Simulation summary

When SiPb (P6₃/mmc) is calculated with DFT-PBEsol, the bulk modulus K is 57 GPa. When Cu₂GaScO₄ (P3̄m1) (+1.8% shear strain between [11-20] and [0001]) is calculated with DFT-PBEsol, the average distance from each atom to its closest neighbor is 1.884 Å, the minimum first-shell coordination distance d_min of O is 1.820 Å and the longest O–neighbour distance in the first coordination sphere is 2.034 Å. When ScGa2AlN4 (Pm) (-1% uniaxial strain along [010]) is calculated with DFT-PBE, the cell length a is 5.264 Å, the b-axis lattice constant is 3.235 Å, the cell parameter along the c axis is 5.693 Å, the density is 4.580 g/cc, the average distance from each atom to its closest neighbor is 1.946 Å and the minimum first-shell coordination distance d_min of Al is 1.889 Å. When rhombohedral BaTiO₃ (at 5 GPa) is calculated with B3LYP, the theoretical minimum direct band gap is 4.402 eV. In the lab, BaTiO3 (P4mm) at ambient pressure shows a smallest direct gap of 3.05 eV (298 K, optical absorption). We ran PET-MAD-S 1.6 (machine-learned potential) on NbW₂Mo₃ (Cmm2) and found that its cell volume per atom is 16 A^3/atom. When YScInN₃ (C2/m) (C2/m order with 57% unlike pairs) is calculated with LDA (VWN) (remark: doubtful: it includes the strain energy of another functional's geometry), the energy measured from that of the C2/m ordering with an unlike-pair fraction of 71% is -14.10 meV per atom. We ran PET-OMAD-S (machine-learned potential) on SnScSbS₄ (I4̄m2) and found that its formation energy from the elements is -0.8 eV atom⁻¹. We ran PBE+D3(BJ) on Mo2S3Te (Imm2) (-1.6% uniaxial strain along [100]) and found that its cell length a is 3.177 Å, its b-axis lattice constant is 25.71 Å, its cell parameter along the c axis is 5.571 Å, its density is 6.066 g/cc, its average distance from each atom to its closest neighbor is 2.447 Å and its minimum first-shell coordination distance d_min of S is 2.382 Å. We ran PET-OMAD-S (machine-learned potential) on AgGa (Pm3̄m) and found that its cell volume per atom is 17 A^3/atom. When AgGa (Pm-3m) is measured, the volume is 15.94 Å³/atom (diffraction). When PbCdSeTe (P3m1) is calculated with WC, the theoretical band-gap energy is 0.6 eV. When Si2N2O (Cmc21) (at 8 GPa) is calculated with DFT-PBEsol, the longest O–neighbour distance in the first coordination sphere is 1.625 Å and the (V − V0)/V0 is -7.283 %. When KLaTi2O6 (Amm2) (+1.12% shear strain between [100] and [001]) is calculated with DFT-PBE (remark: doubtful), the hole effective mass (harmonic mean over directions) is 1.287 m0. We ran DFT-r2SCAN on CoAgSi₂ (Pmn2₁) (at 6 GPa) and found that its density of electronic states g(E) within roughly 0.2 eV on either side of the Fermi level is 0.363 states/eV per atom. We ran DFT (LDA) on VGe2Sb (P3m1) and found that its density of electronic states g(E) within roughly 0.4 eV on either side of the Fermi level is 0.702 states/eV per atom. When HgZnSeTe (P2) is calculated with MACE-MPA-0 (machine-learned potential) (remark: without LO-TO splitting), the highest-frequency Γ mode without LO–TO splitting is 221 cm⁻¹. When TaVN₂ (P6̄) is calculated with DFT-PBE, the cell volume per atom is 10 A^3/atom.